First-principles data

Within DFT-HSE06, GaAl2B3N6 (Pm) is found to have a calculated widest gap near the Fermi level of 4.290 eV and a calculated gap between filled and empty levels of 4.290 eV.
Within DFT-HSE06, a substitutional fluorine impurity at the oxygen site (site 2 of 2) in calcium ruthenium oxide (Ca3RuO6) (R-3) (1 in 24) (remark: doubtful) is found to have a calculated widest gap near the Fermi level of 1.134 eV.
As measured, undoped FeSi2 (β, Cmce) has a band gap of 0.86 eV (77 K, indirect, optical measurements). Within DFT-HSE06, a substitutional zirconium impurity at the iron site (site 2 of 2) in beta-FeSi2 (1 in 16) is found to have a calculated widest gap near the Fermi level of 1.051 eV and a calculated gap between filled and empty levels of 1.051 eV.
Within DFT (LDA), a substitutional cobalt impurity at the silicon site in wurtzite-derived BeSiN2 (1 in 8) is found to have a calculated widest gap near the Fermi level of 3.180 eV and a calculated gap between filled and empty levels of 0.033 eV.
A neutral vacant potassium site in potassium barium cobalt hydride (KBaCoH6) (F-43m) (36-atom cell) was studied in r²SCANh (remark: doubtful: the run may have ended in a false, metastable or unconverged electronic or spin state), where its calculated widest gap near the Fermi level equals 1.393 eV, its calculated gap between filled and empty levels equals 1.050 eV and its largest spin moment on one atom equals 0.290 μB.
Within DFT-HSE06, Sb substituting for P (site 3 of 3) in Al7P3As4 (Cm) (16.7% Sb) is found to have a calculated widest gap near the Fermi level of 1.929 eV and a calculated gap between filled and empty levels of 1.929 eV.
Ga substituting for Si in AgAlSiO4 (I-4) (1 in 5) was studied in DFT-HSE06, where its calculated widest gap near the Fermi level equals 3.434 eV, its calculated gap between filled and empty levels equals 0.119 eV, its net spin moment of the cell equals 1 μB and its largest spin moment on one atom equals 0.126 μB.
A substitutional gallium impurity at the aluminum site in lithium cadmium aluminum selenide (LiCd2AlSe4) (I-4) (1 in 5) was studied in DFT-PBEsol, where its calculated widest gap near the Fermi level equals 1.552 eV and its calculated gap between filled and empty levels equals 1.552 eV.
Experiment gives undoped TiO2 (phase not stated) a band gap of 3.05 eV (at T above 800 K). Ir substituting for Ti in ramsdellite TiO2 (Pnma) (1 in 8) was studied in DFT-PBEsol (remark: doubtful), where its calculated widest gap near the Fermi level equals 0.994 eV.
Cl substituting for S in Li4SSe (P4/mmm) (1 in 4) was studied in DFT-r2SCAN, where its calculated widest gap near the Fermi level equals 3.324 eV and its calculated gap between filled and empty levels equals 0.000 eV.
W substituting for Ta in TaVO5 (P4/n) (1 in 4) was studied in DFT-r2SCAN, where its calculated widest gap near the Fermi level equals 1.786 eV and its calculated gap between filled and empty levels equals 0.000 eV.
Within DFT-HSE06, a neutral gallium interstitial in indium gallium antimonide (InGa5Sb6) (R3) (24-atom cell) is found to have a calculated widest gap near the Fermi level of 0.525 eV and a calculated gap between filled and empty levels of 0.000 eV.
Within DD-PBE0, a substitutional germanium impurity at the carbon site (site 1 of 4) in ordered Sn0.125Si0.875C (C2) (1 in 24) is found to have a calculated widest gap near the Fermi level of 1.731 eV and a calculated gap between filled and empty levels of 1.731 eV.
Within DSH+SOC, TlSnBr3 (Cmcm) is found to have a calculated widest gap near the Fermi level of 2.768 eV and a calculated gap between filled and empty levels of 2.768 eV.
Within MN15, Ga7P2As5 (I-4m2) is found to have a calculated widest gap near the Fermi level of 2.883 eV and a calculated gap between filled and empty levels of 2.883 eV.
Experiment gives undoped GaTaO4 (P2/c) a band gap of 4.61 eV (powder, diffuse reflectance). Within AM05, Ag substituting for Ta in wolframite-type GaTaO4 (P2/c) (1 in 8) is found to have a calculated widest gap near the Fermi level of 2.528 eV and a calculated gap between filled and empty levels of 0.779 eV.